Calculated properties

Al4CO4 in Cmc21, -2% uniaxial strain along [010] by hybrid DFT (HSE06) -> calculated smallest direct gap 5.344 eV
LiInS2 in P-4m2 by DFT-PBEsol -> calculated smallest direct gap 1.844 eV; vs observed: LiInS2 (orthorhombic wurtzite-type (beta-NaFeO2 type), Pna21): band gap 3.72 eV (single crystal, 80 K, optical absorption edge)
Cs$_{2}$SrCdCl$_{6}$ in Fm-3m, No. 225, -0.8% (110) biaxial strain by DFT (r2SCAN) -> calculated smallest direct gap 4.959 eV
Zr$_{2}$PtS$_{6}$ in P-3m1, No. 164, +1% [1-100] uniaxial strain by MN15 -> calculated smallest direct gap 3.533 eV
NaGeH3 in R3m by DFT (LDA) -> calculated smallest direct gap 2.044 eV
RaBi2O6 in P-31m by revPBE0 -> calculated smallest direct gap 3.437 eV
Ga$_{2}$O$_{3}$ in R-3, No. 148, P = 9 GPa by DFT (LDA) -> calculated smallest direct gap 3.360 eV; vs observed: Ga2O3 (β, C2/m) at ambient pressure: smallest direct gap 4.9 eV (ARPES)
ScSnIO$_{6}$ in P312, No. 149, -1.2% (0001) biaxial strain by HISS -> calculated smallest direct gap 2.720 eV
AgSbS in Pnma by DFT (r2SCAN) -> calculated smallest direct gap 0.324 eV
PdAgO2 in C2/m by vdW-DF-cx (remark: doubtful: the gap is so narrow that the bands may be crossed or inverted) -> calculated smallest direct gap 0.416 eV
CaCu$_{2}$SiS$_{4}$ in I-42m, No. 121, +1.6% [100] uniaxial strain by RS-DDH -> calculated smallest direct gap 3.401 eV
sphalerite-type CdTe by RS-DDH -> calculated smallest direct gap 1.305 eV; vs observed: band gap 1.43 eV (zincblende, 298 K)